First-principles data

Q: What does PBE give for Al (space group Fm-3m) (-1% biaxial strain in the (001) plane)?
A: The DOS within ~0.2 eV of E_F is 0.380 states/eV per atom, the ⟨v_F⟩ is 15.05 10⁵ m/s and the mean in-plane stress (negative in compression) is -1.933 GPa.

Task: estimate the LDA result for CoNiGe2 (space group Pmc21) (-1% uniaxial strain along [010]).
Answer: DOS within ~0.2 eV of E_F 0.336 states/eV per atom, energy relative to the unstrained structure 0.556 meV/atom and σ (uniaxial, tension positive) -1.516 GPa

Task: estimate the HSE06@PBE result for W₂Mo₂S₇Se (space group P3m1, trigonal) (biaxial ε_∥ = -1.5%, (0001) plane) (remark: doubtful: the k-points may have missed a band edge, or a crossing of bands).
Answer: calculated bandgap energy 1.22 eV

As measured, MgTiO3 (R-3) at ambient pressure has a volume of 10.26 Å³/atom (diffraction).
Q: What does rigid-ion Morse (force field) give for MgTiO3 (space group R-3c) (at 6 GPa)?
A: The average volume per atom is 10.0 Å^3/atom.